When VZrF₆ [Fm-3m, cubic] (gap: HSE06, wavelength: 589, thickness: 500) is calculated with r2SCAN+U with independent particles and HSE06's gap, the electronic permittivity by independent particles is 2.32.
When CsLu2F7 [R-3m] is calculated with r²SCAN, the net magnetic moment is 0.0 μB/atom.
When Ca5SiSb2 [P-3m1] is calculated with r2SCAN+rVV10, the density is 2.91 g/cm³, the energy above competing phases is 225 meV/atom and the cohesive energy is 3.47 eV/atom.
When MgCa₂F₆ [Immm, orthorhombic] is calculated with HSE, the calculated band gap is 9.1 eV.
We ran GGA-PBE on Sn₄AgCs₃ [Pmmn, orthorhombic] and found that its density is 4.47 g/cm³, its energy above competing phases is -44 meV/atom and its cohesive energy is 2.47 eV/atom.
When Ti₂CsICl₄ [Cmmm, orthorhombic] is calculated with r2SCAN+U+rVV10, the calculated least direct gap is 2.08 eV.
We ran r²SCAN on Bi₃Cd₄K [R-3m, rhombohedral] (without spin polarization) and found that its density is 6.99 g/cm³, its cohesive energy is 1.66 eV/atom and its states at Fermi level is 0.106 per eV per atom.
We ran r²SCAN on YPd [Pm-3m] and found that its formation energy is -0.9 eV/atom. When YPd (phase not stated) is measured, the formation enthalpy is -190 kJ/mol, or -0.984 eV/atom (298 K, high temperature calorimetry).
We ran r²SCAN on EuPt4In [F-43m] and found that its net magnetic moment is 1.1 μB/atom.
We ran r²SCAN on HgTe [P2/c, monoclinic] and found that its volume is 33 Å³/atom. Experimentally, HgTe (F-43m) has a volume of 33.70 Å³/atom (diffraction).
We ran r²SCAN on Cu(OH)F [Pc] and found that its net magnetic moment is 0.0 μB/atom.
We ran r2SCAN+D4 on BiAgS₂ [P-31m, trigonal] and found that its volume is 22 Å³/atom. Experiment gives BiAgS2 (P-3m1) a volume of 22.79 Å³/atom (diffraction).
When AuKCs₂O₂ [P4₂/mnm, tetragonal] is calculated with r2SCAN+rVV10, the volume is 26 Å³/atom.
We ran HSE on ZnYPO [R-3m, rhombohedral] and found that its calculated least direct gap is 2.11 eV.
When Fe₅Co₄Ge₃O₁₆ [C2, monoclinic] is calculated with HSE, the net magnetic moment is 0.9 μB/atom.
We ran r²SCAN on IrFeMn₄ [Cmmm, orthorhombic] and found that its largest atomic moment is 3.70 μB, its magnetisation is 0.00 T, its size of the spin polarisation at Fermi level is 0.0 % and its lead of parallel spins over the best other order is -258 meV per magnetic atom.